{"formula": "In3P2As", "sg": "Pmn21", "case": "(100) surface, 8.4 Å film", "xc": "DFT-HSE06", "electron affinity (EA) [eV]": 3.8}
{"formula": "defect antifluorite Li6CoO4", "case": "Cd_Li defect (site 2 of 2), substituted fraction x = 1/24", "xc": "DFT-PBEsol", "M_tot per cell [μ_B]": 11, "highest spin moment of any atom [μ_B]": 2.316}
{"formula": "tetragonal TiRhPtZn", "sg": "I-4m2, No. 119", "case": "(100) facet, 10.0 Å slab", "xc": "HISS", "vacuum work function [eV]": 4.5}
{"formula": "tetragonal Pd2Zn5", "sg": "P4/mbm, No. 127", "case": "(100) facet, 13.1 Å slab", "xc": "DFT-r2SCAN", "mean nearest-neighbor separation [angstrom]": 2.562, "height difference between the highest and lowest nuclei in the film [angstrom]": 12.32, "smallest interatomic separation [angstrom]": 2.486}
{"formula": "tetragonal NbFeNiGa", "sg": "I-4m2, No. 119", "case": "V_Ni⁰ defect, supercell size: 32 atoms", "xc": "DFT-r2SCAN", "mean outward relaxation of the nearest neighbours around the defect [angstrom]": -0.024, "largest atomic shift in the host crystal [angstrom]": 0.185}
{"formula": "orthorhombic Au3In5Sb", "sg": "Imm2, No. 44", "xc": "DFT (LDA)", "average DOS within approximately ±0.2 eV of the Fermi level [states/eV per atom]": 0.328}
{"formula": "monoclinic Tl2Hg3Se4", "sg": "C2/c, No. 15", "case": "P_Se defect (site 1 of 2), substituted fraction x = 1/16", "xc": "SG4", "remark": "doubtful: it includes the strain energy of another functional's geometry", "energy of substitution [eV]": 1.5}
{"formula": "orthorhombic VCr3Rh20", "sg": "Fmm2, No. 42", "xc": "DFT-r2SCAN", "D_calc [g/cm^3]": 11.71, "mean nearest-neighbor separation [angstrom]": 2.632, "a [angstrom]": 8.544, "length of lattice vector b [angstrom]": 16.14, "c [angstrom]": 9.315, "mean nearest-neighbour (NN) distance of chromium for a coordination number of 12 [angstrom]": 2.658}
{"formula": "orthorhombic Ca2AgGa6Sn", "sg": "C222, No. 21", "case": "Ba_Ca defect, substituted fraction x = 1/6", "xc": "DFT-HSE06", "average DOS within approximately ±0.4 eV of the Fermi level [states/eV per atom]": 0.196}
{"formula": "PuOBr", "sg": "P4/nmm", "case": "(100) surface, 10.1 Å film", "xc": "HSEsol", "magnetic moment per atom [μB per atom]": 1.7}
{"formula": "orthorhombic Nb5B2As", "sg": "Fmmm, No. 69", "case": "B_i⁰ defect, supercell size: 32 atoms", "xc": "DFT-HSE06", "average DOS within approximately ±0.4 eV of the Fermi level [states/eV per atom]": 0.266}
{"formula": "tetragonal HfZr12Al3", "sg": "P4/mmm, No. 123", "xc": "DFT-HSE06", "average DOS within approximately ±0.4 eV of the Fermi level [states/eV per atom]": 0.790}
{"formula": "cubic TiMo3", "sg": "Fm-3m, No. 225", "xc": "revTPSS", "average DOS within approximately ±0.4 eV of the Fermi level [states/eV per atom]": 0.827}
{"formula": "monoclinic ordered Mg0.25Cd0.25Zn0.5Te", "sg": "Pm, No. 6", "case": "As_Te defect (next to 1 Cd, 2 Mg and 1 Zn), 12.5% As doping", "xc": "DFT-HSE06", "calculated maximum bandgap in the neighbourhood of the Fermi energy [eV]": 1.843, "calculated occupied-unoccupied gap [eV]": 0.000}
{"formula": "Rh2CoSb", "sg": "I4/mmm", "xc": "DFT-PBEsol", "magnetic moment per atom [μB per atom]": 0.5, "experiment": "saturation moment per atom = 0.65 μB (tetragonal D0_22 Heusler, single crystal, 2 K, magnetometry)"}
{"formula": "orthorhombic ordered TiW0.5Mo0.5S4", "sg": "Pmm2, No. 25", "xc": "HSEsol", "average DOS within approximately ±0.4 eV of the Fermi level [states/eV per atom]": 0.328}
{"formula": "Ti5Fe4Ga", "sg": "P4/mmm", "case": "(101) surface, 5.7 Å film", "xc": "DFT-HSE06", "vacuum work function [eV]": 3.7}
{"formula": "orthorhombic ZnSiN2", "sg": "Pna21", "case": "Ni substituting for Zn, 1 in 8", "xc": "r2SCAN+rVV10", "energy of substitution [eV]": 1.5}
{"formula": "tetragonal HgCr2O4", "sg": "I41/amd, No. 141", "xc": "BEEF-vdW", "highest spin moment of any atom [μ_B]": 2.776, "experiment": "HgCr2O4 (Fd-3m): ordered moment = 1.74 μB (for Cr, assuming a single magnetic phase, at a low temperature, by neutron diffraction, on a polycrystal)"}
{"formula": "monoclinic Li5CuO4", "sg": "C2/m, No. 12", "case": "(100) facet, 4.5 Å slab", "xc": "TM", "electron affinity (EA) [eV]": 4.4}
{"formula": "V5Si3", "sg": "I4/mcm", "case": "(101) surface, 4.2 Å film", "xc": "HSEsol", "remark": "doubtful: it includes the strain energy of another functional's geometry", "surface energy γ [J/m^2]": 2.6}
{"formula": "Ti2FeIr2PdZnGa", "sg": "I212121", "xc": "BLYP", "remark": "doubtful: it includes the strain energy of another functional's geometry", "enthalpy of formation [eV atom⁻¹]": -0.6}
{"formula": "Al2Si2P3Br3", "sg": "P31m", "xc": "PET-OMAD-S+D3(BJ) (machine-learned potential)", "G_Hill [GPa]": 25.34, "modulus of elasticity (Hill average) [GPa]": 58.09, "elastic stiffness constant C11 [GPa]": 99.32, "elastic stiffness constant C12 [GPa]": 29.59, "elastic stiffness constant C13 [GPa]": -1.77, "elastic stiffness constant C33 [GPa]": 37.21}
{"formula": "TaW6Al", "sg": "P4/mmm", "case": "Si substituting for Al, 1 in 4", "xc": "DFT-r2SCAN", "average DOS within approximately ±0.4 eV of the Fermi level [states/eV per atom]": 0.643}
{"formula": "orthorhombic Ti5NbTa2C6", "sg": "Amm2, No. 38", "xc": "PET-OMAD-S (machine-learned potential)", "enthalpy of formation [eV atom⁻¹]": -0.8}
{"formula": "rhombohedral SrNiCuZn", "sg": "R3m, No. 160", "xc": "PBEsol+DMFT", "largest paramagnetic-state d-shell local moment at long times [μ_B]": 0.061, "highest instantaneous on-site magnetic moment of the d electrons [μ_B]": 0.889}
{"formula": "trigonal HfZrC", "sg": "P3m1, No. 156", "case": "(11-20) facet, 8.2 Å slab", "xc": "DFT-PBEsol", "average DOS within approximately ±0.2 eV of the Fermi level [states/eV per atom]": 0.917}
{"formula": "trigonal ordered Ta1.5Nb1.5WC2", "sg": "P3m1, No. 156", "case": "Zr_Ta defect (site 2 of 3), substituted fraction x = 1/12", "xc": "r2SCAN+SOC", "average DOS within approximately ±0.4 eV of the Fermi level [states/eV per atom]": 0.354}
{"formula": "tetragonal FeRh2S4", "sg": "I41/amd, No. 141", "case": "Cl_S defect, substituted fraction x = 1/16", "xc": "DFT-PBEsol", "remark": "doubtful", "average DOS within approximately ±0.4 eV of the Fermi level [states/eV per atom]": 0.547, "spin polarization around the Fermi energy [%]": -0.04, "M_tot per cell [μ_B]": 0.309, "highest spin moment of any atom [μ_B]": 1.464}
{"formula": "monoclinic PtSe2Br2", "sg": "C2/m, No. 12", "case": "ultrathin sheet, 1 layer thick", "xc": "rVV10", "E_vac − E_VBM [eV]": 6.1}
{"formula": "tetragonal Ru2Al3", "sg": "I4/mmm, No. 139", "xc": "vdW-DF-cx", "average DOS within approximately ±0.4 eV of the Fermi level [states/eV per atom]": 0.351}
{"formula": "tetragonal Zr4CoPt", "sg": "I422, No. 97", "case": "(100) facet, 13.0 Å slab", "xc": "SOGGA", "average DOS within approximately ±0.2 eV of the Fermi level [states/eV per atom]": 1.276}